Crystal; Symmetry; System; Functional; Remark; Result; experiment
orthorhombic BaCu2O3; Cmmm, no. 65; -; vdW-DF-C09; -; computed band gap 0.0 eV; -
monoclinic C2Cr2MoW; Pm, no. 6; -; DFT-LDA; -; density of states within about 0.2 eV of the Fermi level 0.705 states/eV per atom; -
C22H8NiO6S12; P21/c; -; HSE06+D3(BJ); doubtful: the result may have an error that comes from the set-up or the analysis; electron effective mass 1.94 m_e; -
CoSn4; Ccce; on the lattice of AuSn4; GGA-PBEsol; -; "mean distance to the nearest neighbour 2.752 Å; mean distance from the Co site to its 8 nearest neighbours 2.763 Å"; -
monoclinic BaNb3O8; C2/m, no. 12; -; PET-OMat-S (machine-learned potential); -; lowest optical phonon at the zone centre (negative if imaginary) 40.56 cm⁻¹; -
monoclinic HfN4VZr2; C2, no. 5; spin-unpolarized; GGA-PBEsol; -; "density of states within about 0.4 eV of the Fermi level 0.483 states/eV per atom; energy relative to the ferromagnetic start 19.22 meV per V atom"; -
TaIrNi2; P4/mmm; -; HSE12s; -; computed band gap 0.0 eV; -
CsNpCuS3; Cmcm; +3% uniaxial strain along [010]; GGA-PBEsol; -; "longest distance from S to its first shell of neighbours 2.642 Å; mean transverse strain -0.431 %"; -
monoclinic ethenetetracarbonitrile; P21/c, no. 14; at 4 GPa; r2SCAN+D3(BJ); -; volume 12 Å³/atom; -
tetragonal Li5OP; P4/mmm, no. 123; -; HSE; -; volume 11 Å³/atom; -
rhombohedral As3In4Sb; R3m, no. 160; -; GGA-PBEsol; -; computed band gap 0.0 eV; -
LaAuSb; P63/mmc; -; PET-MAD-S 1.6 (machine-learned potential); -; volume 27 Å³/atom; volume 26.13 Å³/atom (295 K, diffraction)
hexagonal Co3Pd; P63/mmc, no. 194; parallel spins; PBEsol+SOC; -; magnetic moment 1.4 μB/atom; -
tetragonal Au2MnRh5; I4/mmm, no. 139; -; HSE; not the ground state; "density of states within about 0.2 eV of the Fermi level 0.646 states/eV per atom; spin polarisation near the Fermi level 17.32 %; largest spin moment on one atom 4.101 μB"; -
ZrTi4S10; P-3m1; -; r2SCAN+D3(BJ); -; "lattice constant a 3.464 Å; lattice constant c 28.59 Å; density 3.372 g/cm³; mean distance to the nearest neighbour 2.448 Å"; -
triclinic C24H15F6O8NS8; P-1, no. 2; -; rVV10; -; electron effective mass 3.61 m_e; -